Simulation summary

| formula | space group | system | method | remark | net magnetization [μB/atom] | lab value |
|---|---|---|---|---|---|---|
| La3FeNiAu2 | Cm | - | AM05 | not the ground state | 0.2 | - |
| ilmenite MnCoO3 | - | - | optPBE-vdW | - | 0.0 | saturation moment per atom 0.14 μB (ilmenite, approximate, per formula unit) |
| cubic perovskite FeBaO3 | - | ε_biax = +1.2% in the (111) plane | LAK | - | 0.8 | unstrained FeBaO3 (cubic perovskite, Pm-3m): saturation moment per atom 0.7 μB (powder, in a saturating field, magnetisation) |
| Fe3N2 | I4/mmm, #139 | +1.5% uniaxial deformation along [100], cell otherwise fixed | HSE06 | not the ground state | 0.0 | - |
| 1T-VSe2 | - | +4.5% [1-100]/[11-20] shear strain | rVV10 | - | 0.3 | - |
| In2Cu2Co | P3m1, #156 | using the CoAu2In2 cell parameters | optPBE-vdW | - | 0.2 | - |
| Cu3Au-type Ni3Pt | - | ε_biax = -2% in the (110) plane | WC | - | 0.6 | unstrained Ni3Pt (Cu3Au type (L1_2), ordered, Pm-3m): saturation moment per atom 0.38 μB (annealed, ordered; extrapolated to 0 K) |
| PdCo3Fe2 | P4mm, #99 | - | r2SCAN | - | 2.0 | - |
| CuCl3 | C2/m, #12 | uniaxial strain ε = -2.4% along [001] | HSE06+D3(BJ) | - | 0.0 | - |
| MoVF6 | R-3, #148 | - | HSE06 | - | 0.6 | - |
| AuPrSi | P63mc, #186 | - | r2SCAN | - | 0.7 | - |
| VMoS2Se2 | P3m1, #156 | under 3 GPa pressure | HSE06+D3(BJ) | - | 0.2 | - |
| NiAs-type CrS | - | using the NbS cell parameters | r²SCAN+SOC | - | 1.9 | - |
| MoCu2Br6 | R-3, #148 | - | LDA | - | 0.2 | - |
| L12 Pd3Cr | Pm-3m, #221 | +4.5% [110]/[001] shear strain | LDA | not the ground state | 0.6 | - |
| VMoSe2Te2 | P3m1, #156 | - | LDA | - | 0.1 | - |
| L10 PtCo | P4/mmm, #123 | - | mBEEF | - | 1.2 | net moment 1.2 μB/atom |
| AgRu | P3m1, #156 | - | LDA | - | 0.0 | - |
| Sn2NiF6 | P-3 | - | rVV10+SOC | - | 0.2 | - |
| TiVHf2N4 | Pmm2, #25 | using the Hf2ZrTiN4 cell parameters | mBEEF | doubtful | 0.2 | - |
| RhRuMnHf | F-43m, #216 | - | LDA | - | 1.0 | - |
| MnSr2O2Cl2 | I4/mmm, #139 | - | r²SCAN+rVV10 | - | 0.7 | - |
| Ni4PdCo | Cmmm, #65 | ε_biax = +1.5% in the (001) plane | r2SCAN | - | 0.9 | - |
| Fe3N | P6322 | - | PBEsol | - | 1.4 | saturation moment per atom 1.51 μB (average per Fe atom) |
| PbAuPr | P63mc, #186 | - | HSEsol | - | 0.7 | - |
| Ga2Ru3Mn | P-3m1, #164 | using the MnNi3Ga2 cell parameters | WC | - | 0.4 | - |
| Au4V | C2/m, #12 | - | HSE06 | - | 0.0 | Au4V (I4/m): saturation moment per atom 0.2013 μB (pulsed-field magnetization) |
| Al2MnS2Se2 | P1, #1 | - | PBEsol+SOC | - | 0.7 | - |
| Ni8PtPd | P4/m, #83 | - | HSE06 | doubtful: it relaxed to a cell whose proportions differ from the given one's by over 8% | 0.7 | - |
| CrRbSe2 | R3m, #160 | - | HSE12s | - | 0.8 | - |
| CuSiO3 | Pmma | -0.5% biaxial strain in the (001) plane | r²SCAN+D3(BJ) | not the ground state | 0.2 | - |
| Fe2Al | I4/mcm | - | LDA | - | 1.4 | - |